Computed values

Crystal & Space group & System & measured & Functional & Result \\
\hline
SrCoGe$_2$O$_6$ & P$\bar{3}$1m & double counting: following, kelvin: 600 & - & PBEsol+DMFT at 600 K & smaller of the magnetic-ion shares of the valence and conduction band edge states in DMFT, taken as 0 when no gap exists or a wide band sets it 38 %; average long-lived magnetic moment of the Co atoms from DMFT 2.9 Bohr magnetons \\
alpha-quartz GeO2 & P3121 & - & volume 13.54 Å³/atom (298 K, diffraction) & r2SCAN+D4 & cell volume per atom 13 Å^3/atom \\
Hg2Os2O7 & Fd-3m & - & - & r2SCAN & enthalpy of formation -0.9 eV/atom \\
Cs$_2$ZnSn$_4$ & Pmmn & - & - & PBE & enthalpy of formation -0.2 eV/atom \\
RbRh(SO4)2 & C2/m & - & - & r2SCAN+rVV10 & enthalpy of formation -1.5 eV/atom \\
pyrite-type cobalt phosphosulfide & - & - & - & r2SCAN+rVV10 & magnetization M 0.0 Bohr magnetons per atom \\
Cs2LaS2 & R-3m & - & - & r2SCAN+rVV10 & density 3.70 g/cm³; energy relative to competing phases 34 meV/atom; cohesive energy E$_c$ 4.11 eV/atom; DOS(E$_F$) 0.49 per eV per atom \\
Li$_2$MnGeO$_4$ & Pmn2$_1$ & - & - & r2SCAN+rVV10 & enthalpy of formation -2.1 eV/atom \\